DFT (PBE) gives an alpha-quartz germanium dioxide(0001) slab (5.7 Å film) a VBM depth below vacuum of 8.14 eV.

HSE06@PBE gives a 2D sheet of WMo$_{2}$S$_{3}$Se$_{3}$ (#8) (1 layer) (remark: doubtful) a VBM depth below vacuum of 5.52 eV.

DFT (LDA) gives an anatase-type tin dioxide(100) slab (8.0 Å film) a VBM depth below vacuum of 7.15 eV. In experiments on SnO2 (rutile, P42/mnm), the ionisation energy is 8.5 eV.

PBE+D3 gives the (0001) surface of beta-Ge3N4 (P63/m) (4.7 Å film) a VBM depth below vacuum of 5.93 eV.

HSE06@PBE predicts that a 2D sheet of ordered In$_{0.5}$Ga$_{0.5}$S (#160) (1 layer) (remark: doubtful) has a VBM depth below vacuum of 7.06 eV.

PBEsol+D3(BJ) gives an ordered In$_{0.5}$Ga$_{0.5}$P(11$\bar{2}$0) slab (#156) (6.0 Å film) a VBM depth below vacuum of 5.50 eV.

DFT (LDA) predicts that a 2D sheet of lead bromide (PbBr$_{2}$) (#64) (3 layers) has a VBM depth below vacuum of 6.90 eV.

DFT (r2SCAN) predicts that an ordered W$_{0.5}$Mo$_{0.5}$N(11$\bar{2}$0) slab (#156) (5.9 Å film) has a VBM depth below vacuum of 4.10 eV.

DFT (LDA) gives the (10-10) surface of wurtzite AlN (P63mc) (8.1 Å film) a VBM depth below vacuum of 5.91 eV. In experiments on AlN (P63mc), the ionisation energy is 9.5 eV (air-exposed epitaxial film, unchanged after sputter and anneal, synchrotron ARUPS).

PBE+rVV10L predicts that a MgTiN$_{2}$(001) slab (#62) (7.1 Å film) has a VBM depth below vacuum of 4.42 eV.

WC gives a (11$\bar{2}$0) surface slab of cesium hexafluorobismuthate (CsBiF$_{6}$) (about 8 Å thick, with Br for the outermost F) a VBM depth below vacuum of 7.38 eV.

DFT (LDA) predicts that the (110) surface of zinc-blende GaN (F-43m) (11.1 Å film) has a VBM depth below vacuum of 6.09 eV. Experiment gives GaN (P63mc) an ionisation energy of 7.5 eV (p-type; sum of electron affinity and band gap).